## Si3O4 in P2, #3
r2SCAN results
formation energy: -2.52 eV/atom

## TiFeCoSi in Fm-3m, #225
r2SCAN results
remark: the magnetic order is undecided
largest atomic moment: 1.06 μB
magnetisation: 0.00 T
size of the spin polarisation at Fermi level: 0.00 %
lead of parallel spins over the best other order: 0.0 meV per magnetic atom
expt.: TiFeCoSi (F-43m): saturation moment per atom = 0.3108 μB (magnetometry)

## ZnIn2SnSb4 in I-4, #82
r2SCAN+rVV10 results
formation energy: -0.14 eV/atom

## Fe3Rh in Fm-3m, #225
r2SCAN results
shear modulus: 87 GPa
Young's modulus: 229 GPa

## Li4Fe4GeAs3 in P4mm, #99
r2SCAN results
bulk modulus: 53 GPa

## CaMnAl2O6 in C2/c
r2SCAN+U results
volume: 10.9 Å³/atom

## CaPbBi2O8 in P2
HSE06 results
calculated band gap: 1.26 eV

## SnTeO4 in I4/mcm, #140
r2SCAN+rVV10 results
density: 7.20 g/cm³
energy above competing phases: 326 meV/atom
cohesive energy: 4.11 eV/atom